Simulation summary

CoPt2O6 (space group P-31m, #162) / PET-OMat-S (machine-learned potential) / frequency of the lowest Γ-point optical mode (negative values denote imaginary frequencies) 160.9 cm^-1
CaLa2Ag6 (space group P6/mmm, #191), (10-10) surface, slab thickness = 14.3 Å / vdW-DF-cx (remark: doubtful: it includes the strain energy of another functional's geometry) / surface formation energy 1.3 J m⁻²
Mg14GaSn (space group Amm2, #38), neutral Mg-site vacancy (site 7 of 7), supercell size: 32 atoms / r2SCAN / mean outward displacement of first-shell atoms from the defect site -0.041 angstrom / maximum host-atom displacement 0.215 angstrom
KHg4Bi2As (space group P4/mmm, #123) / optB88-vdW / density of electronic states g(E) within roughly 0.4 eV on either side of the Fermi level 0.428 states/eV per atom
eulytite (bismuth orthosilicate), vanadium dopant on a Si site, substituted fraction x = 1/6 / DD-RSH-CAM (remark: doubtful) / calculated largest energy gap near the Fermi level 5.597 eV; vs experiment: undoped Bi4Si3O12 (I-43d): optical gap 4.35 eV (single crystal, transmission cut-off wavelength)
Zr3RhN (space group Cmcm, #63), (110) surface, slab thickness = 6.2 Å / r2SCAN+SOC (remark: doubtful: it includes the strain energy of another functional's geometry) / surface formation energy 2.0 J m⁻²
IrN2 (iridium pernitride) (space group P21/c, #14), Te dopant on an Ir site, substituted fraction x = 1/16 / DD-r2SCANH / calculated largest energy gap near the Fermi level 0.355 eV / calculated energy gap between occupied and unoccupied states 0.355 eV / total spin moment per cell 1 μB / highest spin moment of any atom 0.249 μB
Cd6ZnSTe6 (space group P1, #1), Cu dopant on a Cd site (site 3 of 6), substituted fraction x = 1/12 / HSE06 / calculated largest energy gap near the Fermi level 1.273 eV / calculated energy gap between occupied and unoccupied states 0.000 eV
Ti4GaC3 (space group P63/mmc, #194), Nb dopant on a Ti site (3-fold site), doped with 3.12% niobium / r2SCAN+SOC / density of electronic states g(E) within roughly 0.4 eV on either side of the Fermi level 0.248 states/eV per atom
Ga5N2P2As (space group Imm2), (100) surface, 5.5 Å film / HSE06 / calculated band gap 0.8 eV
ZrSe2 (zirconium diselenide) (space group P63/mmc, #194), I dopant on a Se site (site 2 of 2), substituted fraction x = 1/24 / r2SCAN+D3(BJ) / lattice parameter along the a axis 3.739 angstrom / c-axis lattice parameter 25.42 angstrom / average of the 3 shortest interatomic distances from the doping site 3.011 angstrom / relative change in mean atomic volume 1.335 %
SrPdZnSn2, (100) slab, thickness t ≈ 9 Å (ordered-cell indices), Au substitution at the outermost Pd sites / PBEsol / density of electronic states g(E) within roughly 0.2 eV on either side of the Fermi level 0.473 states/eV per atom